First-principles data

trigonal As2CeIn2 [P-3m1] was studied in PW91, where its calculated band gap equals 0.0 eV.
rhombohedral Al5AsP4 [R3m] (keeping the Ga5P4As lattice) was studied in GGA-PBEsol, where its calculated band gap equals 1.2 eV.
Within HSEsol, molysite (Cl3Fe) [R-3] is found to have a calculated band gap of 3.0 eV.
As measured, CuAl0.5Ga0.5O2 (alloy, R-3m) has a band gap of 2.84 eV (optical absorption). Cu2GaAlO4 [P-3m1] was studied in GW (G₀W₀@PBE) (remark: doubtful: the step to a band edge, which was taken from another method's bands, may not hold here), where its calculated band gap equals 2.5 eV.
Within rSCAN, NiP [Cmcm] is found to have a calculated band gap of 0.0 eV.
Experimentally, unstrained PdSSe (PdS2 type) has a band gap of 0.65 eV. Within r2SCAN+rVV10, monoclinic PdSSe [P2_1/c] (+0.5% [001] uniaxial strain) is found to have a calculated band gap of 0.2 eV.
Within HSE, tetragonal N5Sc4Y [I4/m] (under biaxial strain of +2% in the (110) plane) is found to have a calculated band gap of 0.9 eV.
As measured, unstrained AuSn2 (Pbca) has a band gap of 0 eV (a metal, no gap). Within GGA-PBEsol, tetragonal AuSn2 [I4/mmm] (under biaxial strain of -3.6% in the (001) plane) is found to have a calculated band gap of 0.0 eV.
SrYCo4C4 [F222] (-3% biaxial strain in the (001) plane, other dimensions held) was studied in GGA-PBE, where its calculated band gap equals 0.0 eV.
monoclinic InN6Sc5 [C2/m] (under biaxial strain of +1% in the (100) plane, other dimensions fixed) was studied in WC, where its calculated band gap equals 0.4 eV.
Within HSE06@PBE, K2BaSnO4 [C2/m] (+3.6% biaxial strain in the (100) plane, other dimensions held) is found to have a calculated band gap of 3.0 eV.
In experiments on CdSe4Zn3 (alloy, F-43m), the band gap is 2.46 eV (film, 15 K, photoluminescence). Within HSE06@PBE, trigonal CdSe4Zn3 [P3m1] is found to have a calculated band gap of 1.8 eV.
Within GW (G₀W₀@PBE), monoclinic O5TaV [Pm] is found to have a calculated band gap of 2.3 eV.
Ta3NbC4 [Pmm2] (+1.5% uniaxial strain along [001]) was studied in LDA, where its calculated band gap equals 0.0 eV.
Within LDA, trigonal BiSbTe2 [P3m1] (-1.2% [1-100] uniaxial strain) is found to have a calculated band gap of 0.0 eV.
CrTiCN [Pmmm] (+1.5% shear strain between [010] and [001]) was studied in GGA-PBE, where its calculated band gap equals 0.0 eV.
Experiment gives InLiO2 (I41/amd) an optical gap of 4.0 eV (from a Tauc plot, at an unstated temperature, by diffuse reflectance, on a powder). rhombohedral InLiO2 [R-3m] (-0.75% [0001] uniaxial strain) was studied in GGA-PBEsol, where its calculated band gap equals 2.3 eV.
Within PBE0@PBE, hexagonal MoTe8W3 [P-6m2] is found to have a calculated band gap of 1.8 eV.
Within HSE06@PBE, MgCdZnS3 [P3m1] is found to have a calculated band gap of 2.8 eV.
monoclinic CoNi2RuSi8 [P2/m] was studied in MS2, where its calculated band gap equals 0.0 eV.
Al4As3P [P-43m] was studied in SCAN, where its calculated band gap equals 1.6 eV.
TiMoC [P3m1] was studied in RPBE, where its calculated band gap equals 0.0 eV.
tetragonal BaHf2O6Pb [P4/mmm] was studied in r²SCAN, where its calculated band gap equals 3.8 eV.
Within r²SCAN, orthorhombic Ag5CdSn2 [Pmm2] (+2% [100] uniaxial strain) is found to have a calculated band gap of 0.0 eV.